We ran r2SCAN+U on AgCo(SeO4)2 (C2/m) and found that its energy of formation is -0.79 eV per atom. We ran DFT-r2SCAN on Cu₂In₂O₅ (Pna2₁, no. 33) and found that its volume is 11.9 Å³ per atom. As measured, it has a volume of 11.85 Å³/atom (diffraction).